Computed values

Compound	Space group	Case	Functional	Remark	B_0 [GPa]	experimental value
trigonal LaZrPd2Ge2	P-3m1	-	SevenNet-0 (machine-learned potential)	-	99	-
PtPbSeTe	Pmn21	-	optB88-vdW	-	49	-
trigonal YScAu2Ge2	P3m1	-	DFT (PBEsol)	-	109	-
Be2Zn2Se3Te	R3m	-	DFT (PBEsol)	-	65	-
hexagonal Ti6AgSn2	P-62m	-	DFT (PBEsol)	-	123	-
monoclinic Lu3S4	C2/m	-	DFT (PBEsol)	-	65	-
rhombohedral CoPtNiSi3	R3m	-	DFT (PBEsol)	-	185	-
hexagonal ScZrCu4Ga2	P-6m2	-	MACE-MPA-0 (machine-learned potential)	-	118	-
tetragonal TaNbN	P4/nmm	-	DFT (r2SCAN)	-	269	-
rhombohedral LiYTe2	R3m	-	rVV10	-	22	-
LiLaRhSb	F-43m	-	DFT (PBEsol)	-	97	-
orthorhombic AgAuCuVTe4	P222	-	DFT (PBEsol)	-	28	-
tetragonal TiAg2In	P4mm	-	DFT (PBEsol)	-	111	-
cubic BaLaAl2O6	Fm-3m	-	DFT (PBEsol)	-	176	-
SrCdSn	P63mc	-	DFT (PBEsol)	-	43	-
rhombohedral La2GaFeO6	R-3	-	PET-OMat-S (machine-learned potential)	not the ground state	156	-
Ti3Zn2In	P4/mmm	-	DFT (PBEsol)	-	118	-
scheelite strontium tungstate	I41/a	-	DFT (PBEsol)	-	72	bulk modulus 63 GPa (scheelite, powder, ADXRD in diamond-anvil cell)
monoclinic FeLa2TiO6	P21/c	-	SevenNet-l3i5 (machine-learned potential)	-	134	-
tetragonal EuCuGe3	I4mm	-	DFT (PBEsol)	-	80	-
LiCu2Si	Fm-3m	at 5 GPa	DFT (PBEsol)	-	141	-
orthorhombic LaRu2B2	Fddd	-	DFT (PBEsol)	-	182	-
Ga3Al2As4Sb	Imm2	-	DFT (PBEsol)	-	66	-
rhombohedral Na4CaSb2	R-3m	-	DFT (PBEsol)	-	26	-
orthorhombic Hf6Nb2WIn3	Cmmm	-	PET-OMat-S (machine-learned potential)	-	112	-
tetragonal Si3Ni2	I4/mmm	-	PET-OMat-S (machine-learned potential)	-	140	-
WSiGe	P3212	-	hybrid DFT (HSE06)	-	222	-
cubic Ba2GaNbO6	Fm-3m	-	PET-OMAD-S (machine-learned potential)	-	158	-
rhombohedral CsIrS2	R3m	-	PET-OMat-S (machine-learned potential)	-	68	-
orthorhombic AuPdSn	Imm2	-	DFT (PBEsol)	-	62	-
V4WFe	Cmmm	-	DFT (PBEsol)	-	238	-
CsCl-type TlY	Pm-3m	-	DFT (PBEsol)	-	61	-